Simulation summary

When neutral Mo on the vanadium site (Mo_V) in VMoS2Te2 in P3m1, #156 (24-atom supercell, referenced to the pure elements) is calculated with DFT-LDA (remark: doubtful: it includes the strain energy of another functional's geometry), the formation energy is 0.28 eV.
We ran PBE0 on Ni substituting for Li in LiH in Fm-3m (12.5% Ni) (remark: doubtful) and found that its total magnetic moment per cell is 0.407 μB and its max. atomic spin moment m_s is 0.371 μB.
We ran DFT-LDA on ordered InAs0.25Sb0.75 in Amm2, #38 and found that its V/N is 32.2 Å3/atom.
We ran DFT (PBE) on the (110) surface of L10 FeNi in P4/mmm (3.5 Å film) and found that its average DOS within approximately ±0.2 eV of the Fermi level is 1.036 states/eV per atom, its spin polarization near E_F is -66.69 % and its max. atomic spin moment m_s is 2.903 μB.
When B2CSe in R3m is calculated with rev-vdW-DF2, the directionally averaged hole effective mass (harmonic mean) is 0.365 m_e.
We ran BLYP on a neutral O vacancy (site 5 of 10) in Lu4AlNbO10 in Cc (32-atom cell, from the pure elements) (remark: doubtful: it includes the strain energy of another functional's geometry) and found that its formation energy is 6.21 eV.
We ran PET-MAD-S 1.6 (machine-learned potential) on orthorhombic perovskite GaLaO3 and found that its V/N is 11.8 Å3/atom. In the lab, it shows a volume of 11.74 Å³/atom (diffraction).
When AlInScN3 in P3m1, #156 is calculated with DFT-LDA, the electron effective mass m* is 0.51 m_e.
When a neutral native F interstitial (F_i) in AgLaF4 in R-3m, #166 (simulation box of 24 atoms) is calculated with DFT (PBEsol), the maximum atomic displacement in the host lattice is 1.454 Å.
We ran PET-OMat-S+D3(BJ) (machine-learned potential) on neutral Se on the S site (SeS) in ordered GaTe0.25Se0.5S0.25 in P3m1, #156 (32-atom supercell, referenced to the pure elements) and found that its formation energy is 0.19 eV.
When a thin film exposing the (100) face of ordered W0.6Mo0.4 (≈13-Å-thick layer, film plane {211} in the underlying cubic frame, outermost W exchanged for Ta) is calculated with DFT (PBE), the E_vac − E_F is 3.81 eV.
When a neutral Si-on-C antisite in Ge4Si3C in R3m (32-atom cell) is calculated with DFT-LDA, the average DOS within approximately ±0.4 eV of the Fermi level is 0.118 states/eV per atom.
When a neutral Ge-on-Sn antisite in Ge7Sn in Pmn21 (32-atom cell, Ge-rich) is calculated with DFT (PBEsol), the formation energy is 0.26 eV.
When the (001) surface of TiZr2C3 in Immm, #71 (thickness t = 4.9 Å) is calculated with DFT (PBEsol), the average DOS within approximately ±0.2 eV of the Fermi level is 0.452 states/eV per atom.
When an Ag atom occupying a Cu lattice site (AgCu) in pyrite-type CuTe2 (site fraction 1/8) is calculated with DFT (PBE), the average DOS within approximately ±0.4 eV of the Fermi level is 0.615 states/eV per atom.
When a neutral S vacancy (site 1 of 2) in 4H-SnS2 in P63mc (24-atom cell, S-rich) is calculated with optB88-vdW, the formation energy is 1.49 eV.
We ran DFT (PBEsol) on a neutral vacancy on the C sublattice (VC) in GeSiCSn in P63mc, #186 (simulation box of 32 atoms) and found that its average DOS within approximately ±0.4 eV of the Fermi level is 0.166 states/eV per atom.
When Nb2SrBa3O9 in P-3m1, #164 is calculated with DFT (PBE), the calculated E_gap is 2.98 eV.
When a neutral vacancy on the Pt sublattice (VPt) in PtK2Br4 in P4/mmm, #123 (biaxially strained by +2.4% in the (001) plane (ordered-cell indices), supercell of 28 atoms, chemical potentials of the pure elements) is calculated with DFT (r2SCAN) (remark: doubtful: it includes the strain energy of another functional's geometry), the formation energy is 2.49 eV.
When a neutral native O interstitial (O_i) in LiNaO in P63/mmc, #194 (24-atom supercell, referenced to the pure elements) is calculated with DFT (PBE), the formation energy is -0.29 eV.
When cubic AlP is calculated with CHGNet 0.3.0 (machine-learned potential), the frequency of the highest optical mode at Γ in the computed cell is 279.9 1/cm.
We ran DFT (r2SCAN) on a thin film exposing the (111) face of FeNi3 (about 8 Å thick, with platinum in place of the outermost nickel) and found that its magnetic moment is 1.15 μB/atom.
When a neutral vacancy on the Hg sublattice (VHg) (site 1 of 2) in Hg5CdTe6 in P31m, #157 (36-atom supercell, referenced to the pure elements) is calculated with PET-OMAD-S (machine-learned potential), the formation energy is 1.39 eV.
When ordered In0.5Al0.375Ga0.125N in Pm, #6 is calculated with DFT (PBEsol) (remark: doubtful: it includes the strain energy of another functional's geometry), the formation energy per atom is -0.54 eV atom⁻¹.